Simulation summary

formula; symmetry; system; functional; remark; result; experiment
L12 Rh₃Th; -; -; OFR2; -; cell volume per atom 17.0 Å³ per atom; volume 17.73 Å³/atom (diffraction)
CsCl-type CsBr; Pm-3m; -; r2SCAN+rVV10; -; compression modulus 18 GPa; bulk modulus 15.8 GPa (single crystal, 286 K, from single-crystal elastic constants)
bixbyite In₂O₃; Ia-3; -; LAK; -; "elastic modulus C33 250 GPa; elastic modulus C44 62.5 GPa; elastic modulus C66 62.5 GPa"; -
Al₂MnO₄ spinel; Fd-3m; -; BEEF-vdW; -; compression modulus 176 GPa; bulk modulus 200 GPa (single crystal, Brillouin scattering)
paraelectric SbSI; -; -; BLYP; it relaxed far from the starting structure; heat of formation -0.30 eV/atom; SbSI (phase not stated): formation enthalpy -25.4 kcal/mol (vapour pressure measurement)
scheelite-type MoSrO₄; -; at the r2SCAN geometry; G0W0 and the Bethe-Salpeter equation, for the lowest exciton, which may be dark or indirect; -; calculated optical gap 4.41 eV; -
LiLuF4; I41/a; -; PBEsol, at 300 K with vibrations, on the crystal relaxed again in that; -; cell volume per atom 11.7 Å³ per atom; -
wurtzite BeO; P63mc; -; vdW-DF3-opt2; -; calculated electronic band gap 7.64 eV; band gap 10.6 eV (wurtzite)
akermanite MgCa₂Si₂O₇; -; -; DFT (LDA); of the electrons alone, at long wavelengths; "real part of the refractive index 1.72; birefringence 0.00918"; refractive index 1.63 (akermanite, at 589 nm, single value for birefringent crystal), size of the birefringence 0.007 (akermanite, at 589 nm)
K2EuSiSe5; P21/c; -; PBE0; -; "a 11.747 angstrom; cell parameter along the b axis 10.003 angstrom; cell parameter along the c axis 9.014 angstrom; β 91.53 °"; -
NbTbBa₂O₆; I4/m; -; HSEsol; 4f levels left out; calculated electronic band gap 4.65 eV; -
Ni₂YB₂C; I4/mmm; -; rVV10; -; magnetization M 0.00 μ_B/atom; -
scheelite HfGeO₄; -; -; optB86b-vdW; -; "a 4.872 angstrom; cell parameter along the c axis 10.529 angstrom"; a = 4.862, c = 10.497 Å
La2Zr2O7; Fd-3m; -; B3LYP; -; "polycrystalline shear modulus G 88.7 GPa; tensile modulus (isotropic) 225 GPa; isotropic transverse contraction ratio 0.270; elastic modulus C11 277 GPa; elastic modulus C12 106 GPa; elastic modulus C13 106 GPa"; shear modulus 94.2 GPa (pyrochlore, ceramic, 298 K, fully dense value, ultrasonic pulse-echo), Young's modulus 236.2 GPa (polycrystal, 95.5% dense, pulse-echo), Poisson's ratio 0.28
tetragonal BaC₂; I4/mmm; -; DFT-HSE06; -; calculated Eg^dir 3.48 eV; -
In₄Se₃; Pnnm; -; optB88-vdW; -; cell volume per atom 28.8 Å³ per atom; -
C14 Mn₂Hf; P6₃/mmc; -; PET-OMat (a learned potential that was trained on PBE), at its own relaxed structure and not DFT's; -; heat of formation -0.26 eV/atom; formation enthalpy -61 kJ/mol (give or take 0.021, by direct synthesis calorimetry)
C15 Ru₂La; Fd-3m; -; PBE+D3; -; cell volume per atom 18.5 Å³ per atom; volume 19.10 Å³/atom (diffraction)
Re₂C; P6₃/mmc; -; rev-vdW-DF2; -; "polycrystalline shear modulus G 270 GPa; tensile modulus (isotropic) 665 GPa; isotropic transverse contraction ratio 0.231; elastic modulus C11 736 GPa; elastic modulus C12 229 GPa; elastic modulus C13 209 GPa"; -
rock salt CdO; -; -; optB86b-vdW; -; a 4.719 angstrom; a = 4.695 Å (cubic)
γ'-MoC; P6₃/mmc; -; DFT-r2SCAN; -; heat of formation 0.07 eV/atom; MoC (simple hexagonal, P-6m2): formation enthalpy -8.4 kJ/mol (298 K)
CrAg₂O₄; Pnma; -; DFT-PBEsol; -; "a 9.916 angstrom; cell parameter along the b axis 6.873 angstrom; cell parameter along the c axis 5.483 angstrom"; a = 10.065, b = 7.013, c = 5.538 Å (powder X-ray diffraction, on the paper's own axes)
spinel In₂HgS₄; -; -; PBE+D3; -; cell volume per atom 23.3 Å³ per atom; volume 22.57 Å³/atom (diffraction)
1T-CrTe2; P-3m1; -; r2SCAN+rVV10; -; spin magnetic moment of Cr 2.96 μB; -
MoSi2-type Hf2Cu; I4/mmm; -; MS2; -; heat of formation -0.16 eV/atom; -
Ti₂GeC MAX phase; -; -; vdW-DF3-opt2; -; compression modulus 163 GPa; bulk modulus 211 GPa (MAX phase)
wurtz-stannite CdCu₂SiS₄; -; -; DFT-PBEsol; -; heat of formation -0.55 eV/atom; -
hexagonal LaBr₃; -; -; DFT-PBEsol; -; heat of formation -2.04 eV/atom; formation enthalpy -907.3 kJ/mol, or -2.351 eV/atom (powder, 298.15 K, solution calorimetry in HCl)
ZnLi₂Ge; F-43m; -; HSEsol; -; calculated electronic band gap 0.38 eV; -
Ag2In2GeSe6; Cc; -; revPBE+D3; -; heat of formation -0.30 eV/atom; -
NaCl-type LaP; -; -; optB88-vdW; -; heat of formation -1.67 eV/atom; formation enthalpy -72.2 kcal/mol, or -1.57 eV/atom (NaCl type)
VLaO₄; P2₁/c; -; BEEF-vdW; without LO-TO splitting; maximum zone-center phonon frequency (no LO-TO splitting) 856 cm-1; highest zone-centre phonon 881 cm⁻¹ (monazite, infrared)